First-principles data

- In2Ga2Se3Te (R3m): r²SCAN+D3(BJ) lattice constant a 3.958 Å, c-axis lattice parameter 50.11 Å
- magnesium monosulfide (P6_3mc), copper at the magnesium position (CuMg) (site 1 of 2), 1 in 16: r2SCAN lattice constant a 3.988 Å, c-axis lattice parameter 13.02 Å, mean dopant–neighbour distance over the 4 closest atoms 2.347 Å, relative change in volume per atom -1.215 %
- trigonal platinum dibismuthide (P31m): PBE lattice constant a 6.672 Å, c-axis lattice parameter 6.327 Å, calculated density 12.52 g cm⁻³, mean nearest-neighbour (NN) spacing 2.817 Å, minimum nearest-neighbour distance 2.772 Å; vs expt.: a = 6.571, c = 6.159 Å (trigonal layered, single crystal); PtBi2 (pyrite, Pa-3): density = 13.526 g/cm³ (298 K)
- MoSi4C5 (P3m1): PBEsol lattice constant a 3.087 Å, c-axis lattice parameter 13.09 Å